Computed values

r2SCAN meta-GGA predicts that SrCaYTaO6 (P-1) has a rigidity modulus of 80 GPa and a tensile modulus of 205 GPa.
r2SCAN meta-GGA gives Sm18Si4As17 (R-3m) an average volume per atom of 25 Å³ per atom.
r2SCAN+rVV10 gives Ruddlesden-Popper Sr2TiO4 (I4/mmm) a mass density of 5.06 g cm⁻³, an E_hull (compound itself excluded from the hull) of -10 meV/atom and a crystal binding energy relative to isolated atoms of 6.29 eV/atom. Experimentally, it has a density of 4.7 g/cm³.
r2SCAN meta-GGA gives the zirconium gallium aluminum silicide ZrGaAlSi (I-4m2, #119) a heat of formation of -0.4 eV/atom.
HSE06 hybrid DFT gives ZnInGaP4H4 (P-42_1m, #113) a computed Eg (direct) of 2.59 eV, a mass density of 2.96 g cm⁻³ and an E_hull (compound itself excluded from the hull) of 46 meV/atom.
the study of a defect (r2SCAN+rVV10, against HSE06's band edges) predicts that an interstitial H atom in Zn2Be8PoTe9 (Cm, #8) has a formation energy of the defect with the Fermi level at mid-gap, under growth conditions that favour it of 1.33 eV.
r2SCAN meta-GGA predicts that ordered Sr0.5Ca0.5Rh2 (P-3m1, #164) has a heat of formation of -0.4 eV/atom.
DFT (PBEsol) gives intermetallic YCoAl (Pnma, #62) a bulk modulus K of 105 GPa.
r2SCAN meta-GGA gives the magnesium nickel rhodium arsenide Mg2NiRhAs2 (Pmn2_1, #31) a mass density of 6.35 g cm⁻³, an E_hull (compound itself excluded from the hull) of 69 meV/atom, a crystal binding energy relative to isolated atoms of 3.76 eV/atom and a density of states at the Fermi energy of 0.34 per eV per atom.
r2SCAN meta-GGA predicts that the potassium titanium oxide K2Ti3O6 (P2_1/m, #11) has a mean specific surface energy of the Wulff polyhedron of 0.32 J/m^2, a percentage of total facet area from the dominant form in the equilibrium morphology of 64 %, a flatness of the equilibrium crystal shape of 3.31, a Wulff shape elongation of 1.56, a particle sphericity from the Wulff construction of 0.64 and an energy of formation of a 5 nm nanocrystal of -2.793 eV/atom.
r2SCAN meta-GGA gives MgAl2GeP4 (Pc, #7) a net spin moment of 0.0 μ_B/atom.
r2SCAN meta-GGA gives the (101) surface of CaBiZnVO6 (P21) (remark: perhaps lowered by a distortion) a specific surface energy of 0.6 J/m^2.
r2SCAN meta-GGA gives the lithium neodymium aluminum oxide LiNd4AlO8 (Cmmm, #65) (remark: 4f levels left out) a computed Eg (direct) of 2.83 eV.
r2SCAN+rVV10 predicts that potassium bismuth sulfide (Fd-3m, #227) has an average volume per atom of 27 Å³ per atom. When KBiS2 (R-3m) is measured, the volume is 27.18 Å³/atom (293 K, diffraction).
r2SCAN+rVV10 predicts that Rb3SbTe3 (P2_13, #198) has an average volume per atom of 44 Å³ per atom.
r2SCAN meta-GGA gives the copper germanide Cu4Ge (I4/m, #87) an average volume per atom of 12 Å³ per atom.